First-principles data

| Formula | Space group | Case | Method | Remark | Result | lab value |
|---|---|---|---|---|---|---|
| Ga-Al compound GaAl2 | I4/mmm, no. 139 | - | revPBE | - | D(E) averaged from about 0.2 eV below to about 0.2 eV above EF 0.424 states/eV per atom | - |
| scandium aluminum nitride (Sc2AlN3) | Immm, no. 71 | +1% biaxial strain in (001), no Poisson relaxation | PET-OMat-S (machine-learned potential) | - | strain energy 3.393 meV atom⁻¹; average in-plane stress (σxx + σyy)/2 (tensile > 0) 5.016 GPa | - |
| CaInNH2 | P-6m2, no. 187 | - | rev-vdW-DF2 | - | lattice parameter a 3.540 angstrom; lattice constant c 9.292 angstrom; ρ 2.815 g/cm³; average nearest-neighbor distance ⟨dNN⟩ 2.202 angstrom | - |
| zirconium titanium nitride (ZrTi2N3) | I4/mmm, no. 139 | - | PET-OMat-S (machine-learned potential) | - | bulk elastic modulus 252 GPa | - |
| In2GaAl2P5 | R3m | - | PET-MAD-S 1.6+D3(BJ) (machine-learned potential) | - | formation energy -0.50 eV/atom | - |
| rock-salt ZrN | Fm-3m | - | DFT-PBEsol | - | bulk elastic modulus 270 GPa | bulk modulus 216 GPa (single crystal, from measured single-crystal elastic constants) |
| MgH2O2 | - | sheet | DFT (r2SCAN) | without LO-TO splitting | top zone-centre optical mode 3921 cm-1 | - |
| WZ indium arsenide | - | biaxial ε∥ = +1%, (0001) plane | DFT (r2SCAN) | - | atomic volume 28.9 Å³/atom | unstrained InAs (F-43m): volume 27.79 Å³/atom (diffraction) |